DFT results

zinc-blende AlN, -1% uniaxial strain along [001] by r²SCAN (remark: without LO-TO splitting) -> highest Γ-point phonon frequency 668 1/cm [measured: AlN (F-43m): highest zone-centre phonon 646 cm⁻¹ (film, infrared spectroscopic ellipsometry)]
WMoSe4 (space group Pmma), +1% biaxial strain in the (001) plane, other dimensions held by PBE+D3(BJ) (remark: without LO-TO splitting) -> highest Γ-point phonon frequency 336 1/cm
As2TaOsO8 (space group I-4) by SevenNet-0 (machine-learned potential) (remark: without LO-TO splitting) -> highest Γ-point phonon frequency 750 1/cm
Al2PSb (space group P-4m2) by GGA-PBE (remark: without LO-TO splitting) -> highest Γ-point phonon frequency 371 1/cm
TaTi3Si4 (space group Pmmm) by PET-OMat-S (machine-learned potential) (remark: without LO-TO splitting) -> highest Γ-point phonon frequency 382 1/cm
SnGeO4 (space group P2/c) by r²SCAN (remark: without LO-TO splitting) -> highest Γ-point phonon frequency 791 1/cm
Fe3Co2 (space group Fmmm) by EAM (force field) (remark: without LO-TO splitting) -> highest Γ-point phonon frequency 308 1/cm
Co3Pt3Fe2 (space group R3m) by EAM (force field) (remark: without LO-TO splitting) -> highest Γ-point phonon frequency 285 1/cm